crystal  symmetry  system  functional  remark  volume [Å³ per atom]  experiment
InMn3Pd4  No. 139  at 4 GPa  PET-OMat-S (machine-learned potential)  not the ground state  15.3  -
AgAuS4SiZn  No. 82  -  PET-MAD-S 1.6 (machine-learned potential)  -  20.6  -
AlInNbZr  No. 99  -  r2SCAN  -  19.2  -
Ca2NSbZn  No. 11  (100) in-plane biaxial strain of -0.5%  optB88-vdW  -  21.9  -
Pb3SSeSnTe2  No. 25  Pmm2 configuration, 62% heteroatomic pairs  r2SCAN  -  32.1  -
C3Sb2Ta5  No. 166  -  PET-OMat-S (machine-learned potential)  -  14.9  -
CuNi3Rh3  No. 8  -  r2SCAN  -  12.3  -
InIrO6Sr2  No. 12  -  r2SCAN  -  13.2  -
Sr4Te3  No. 166  uniaxial strain ε = -0.8% along [1-100]  PBEsol  -  39.4  -
CrNi3Se2S2  Cmm2  -  HISS  -  18.0  -
Se5Te2Zn7  No. 160  -  MACE-MPA-0 (machine-learned potential)  -  25.4  -
CsRb2PO4  I-42m  -  PBEsol  -  20.1  -
Cu3Se4Tl2  No. 69  -  PBEsol  -  21.6  -
AgAl3  No. 59  -  PBEsol  -  16.2  -
rutile tantalum dioxide  No. 136  uniaxial strain ε = +1.5% along [100]  PET-MAD-S 1.6 (machine-learned potential)  -  11.7  unstrained TaO2 (I41/a): volume 11.31 Å³/atom (diffraction)
La2Ir4Si4ON  P4/mmm  -  r2SCAN  -  16.1  -
Ag5Ni2RuTi2  No. 123  -  PET-OMat-S (machine-learned potential)  -  15.6  -
Co2Cr  No. 63  -  HSE06  -  10.1  -
AlCu6GaSr4  No. 42  -  HSE06  -  24.1  -
Mn4Ti5W  No. 123  at 4 GPa  PBEsol  -  13.0  -
C8H4N2S2  No. 14  at 4 GPa  rVV10  -  9.9  C8H4N2S2 (P21/c) at ambient pressure: volume 11.69 Å³/atom (153 K, diffraction)
NbPt4SSe9  No. 156  -  r2SCAN+rVV10  -  21.7  -
Zn2SbTi3O8  R-3m  -  PBEsol  -  11.4  -
FO4RbSe  No. 2  -  SevenNet-l3i5 (machine-learned potential)  -  18.5  -
Al4In2LuY  No. 123  -  HSE12s  -  20.6  -
MoNb2V3  No. 166  (0001) in-plane biaxial strain of -2%  r2SCAN  -  15.3  -
CuIn4SSb4  No. 160  -  PBEsol  -  30.8  -
C14H18Au2Cl4N2  No. 12  (001) in-plane biaxial strain of -0.75%  rVV10  -  10.9  unstrained C14H18Au2Cl4N2 (C2/m): volume 11.88 Å³/atom (298 K, diffraction)
Fe2NiRhGe8  Immm  -  r2SCAN  -  17.5  -
Hf2Pt2S3Se5  No. 156  uniaxial strain ε = +2% along [1-100]  rev-vdW-DF2  -  22.5  -
AgGa6Sn  Amm2  -  MACE-MPA-0 (machine-learned potential)  -  20.0  -
Bi3NbO7  C2221  -  PBEsol  -  14.7  -